Calculations on Al [Fm-3m] with PET-OMat-S (machine-learned potential) yield an atomic volume of 16.4 A^3/atom. When it is measured, the volume is 16.60 Å³/atom (diffraction).
With PBE, we obtain for Ge5HfN8 [I-4] an atomic volume of 12.4 A^3/atom.
Calculations on SiGa [Fm-3m] with PBE yield an electronic density of states near the Fermi level (within about 0.2 eV) of 0.405 states/eV per atom and an average electron speed at the Fermi level of 13.60 10⁵ m/s.
With SevenNet-0 (machine-learned potential), we obtain for LaErPAs [R3m] a K0 of 74 GPa.